{"compound": "Ga1 O1(001) surface", "space_group": "Pbca", "system": "on: cation", "method": "DFT-r2SCAN", "adsorption energy of H2O on a metal or metalloid ion [eV]": -1.48, "adsorption energy of NH3 on a metal or metalloid ion [eV]": -1.72, "adsorption energy of H2O on a metal or metalloid ion less that of NH3 [eV]": 0.24}
{"compound": "Co1 Fe5 Ga2", "space_group": "P4/mmm", "method": "DFT-r2SCAN", "formation energy [eV/atom]": -0.1}
{"compound": "β-Si₃N₄", "space_group": "P6₃/m", "method": "DFT-HSE06", "formation energy [eV/atom]": -1.2, "expt.": "formation enthalpy = -828 kJ/mol (powder, 298.15 K, fluorine combustion calorimetry)"}
{"compound": "Zn4In3GaAs4Te4", "space_group": "Cm", "method": "r2SCAN+rVV10", "formation energy [eV/atom]": -0.4}
{"compound": "Ga2 S3", "space_group": "I4₁md", "method": "DFT-r2SCAN", "formation energy [eV/atom]": -0.8, "expt.": "Ga2 S3 (Cc): formation enthalpy = -516 kJ/mol, or -1.07 eV/atom (298 K, thermochemical tables)"}
{"compound": "eta-W₃Co₃C(110) surface", "method": "DFT-r2SCAN", "surface energy [J/m2]": 3.0}
{"compound": "ordered CdSe₀.₂₅S₀.₇₅", "space_group": "Pmn2₁", "method": "r2SCAN+rVV10", "remark": "no self-trapped carrier was found", "hole self-trapping energy [eV]": 0.00}
{"compound": "rocksalt CrN(100) surface", "space_group": "Fm3̄m", "method": "DFT-r2SCAN", "surface energy [J/m2]": 1.8}
{"compound": "Sr3Ca3CuNi4O15", "space_group": "P1", "method": "DFT-r2SCAN", "remark": "the magnetic order is undecided", "largest atomic moment [μB]": 0.82, "magnetisation [T]": 0.04, "lead of parallel spins over the best other order [meV per magnetic atom]": 0.0}
{"compound": "KC₃ON₄H", "space_group": "Fdd2", "method": "DFT-r2SCAN", "magnetic moment [μB/atom]": 0.0}
{"compound": "TaW3N6", "space_group": "P63/mcm", "system": "(11-23) surface", "method": "DFT-r2SCAN", "surface energy [J/m2]": 2.3}
{"compound": "Ge1 Lu3 Si4", "space_group": "Imma", "method": "DFT-r2SCAN", "volume [Å³/atom]": 19}
{"compound": "Ba3 K1 N8 Ta3 Zn1(001) surface", "space_group": "P2₁/c", "method": "DFT-r2SCAN", "surface energy [J/m2]": 1.0}
{"compound": "LiBeGa3As4", "space_group": "I222", "method": "DFT-r2SCAN", "magnetic moment [μB/atom]": 0.0}
{"compound": "LuYAl2O6", "space_group": "Ibca", "method": "DFT-HSE06", "calculated least direct gap [eV]": 6.25, "calculated band gap with spin-orbit coupling [eV]": 6.16}
{"compound": "Ge3 Mn2 O18 Sr6 Ti1", "space_group": "P3̄m1", "method": "DFT-r2SCAN", "bulk modulus [GPa]": 192}
{"compound": "Sn₂(AsO₄)(PO₄)(OH)₂·2H₂O", "space_group": "P1̄", "method": "DFT-r2SCAN", "magnetic moment [μB/atom]": 0.0}
{"compound": "MgSc2Se4", "space_group": "Pmma", "method": "DFT-r2SCAN", "magnetic moment [μB/atom]": 0.0}
{"compound": "Fe3 Ni1 Zr2(001) surface", "space_group": "Pmma", "method": "DFT-r2SCAN", "surface energy [J/m2]": 2.2}
{"compound": "Ca1 Mg5 Mn1 O8(103) surface", "space_group": "Immm", "method": "DFT-r2SCAN", "remark": "may be polar", "surface energy [J/m2]": 1.8}
{"compound": "Hf1 Mg1 O3", "space_group": "Pnma", "method": "DFT-r2SCAN", "volume [Å³/atom]": 11}
{"compound": "SrCa2N2", "space_group": "Ibca", "method": "r2SCAN+U", "volume [Å³/atom]": 20}
{"compound": "Cl48 Eu1 Pb7 Th8", "space_group": "P3̄", "method": "DFT-HSE06", "calculated band gap [eV]": 2.8}
{"compound": "B2 Nb3", "space_group": "P4/mbm", "method": "MS2", "volume [Å³/atom]": 13}
{"compound": "Pb1 V1 W12", "space_group": "I4/mmm", "method": "DFT-r2SCAN", "volume [Å³/atom]": 17}
{"compound": "Mn3Cu", "space_group": "P4/nmm", "system": "(103) surface", "method": "DFT-r2SCAN", "work function [eV]": 4.1}
{"compound": "monoclinic ScOF", "space_group": "P21/c", "method": "DFT-r2SCAN", "bulk modulus [GPa]": 156}
{"compound": "Mg4 O9 Sb2", "space_group": "P3̄c1", "method": "G0W0 from r2SCAN", "calculated band gap by G0W0 [eV]": 5.84}
{"compound": "Br2 I2 Th1", "space_group": "C2/m", "method": "r2SCAN+D4", "magnetic moment [μB/atom]": 0.0}
{"compound": "Be1 Na2 Se4 Si1", "space_group": "Pc", "method": "DFT-r2SCAN", "density-of-states mass of the electrons [mₑ]": 1.81, "density-of-states mass of the holes [mₑ]": 1.68, "electrons' least distance to the next band, among the states near their edge [eV]": 0.00, "electron mass in the lightest direction [mₑ]": 1.16, "electron mass in the heaviest direction [mₑ]": 2.05, "distance from the electrons' edge to the other spin's [eV]": 0.00}
{"compound": "K2 S4 Sb1 Se1 V1", "space_group": "Pnma", "method": "r2SCAN+rVV10", "shear modulus [GPa]": 8, "Young's modulus [GPa]": 21}
{"compound": "B8 Mo2 Pb2 Sc3", "space_group": "P6̄m2", "method": "DFT-r2SCAN", "density [g/cm³]": 7.41, "cohesive energy [eV/atom]": 5.80, "states at Fermi level [per eV per atom]": 0.357}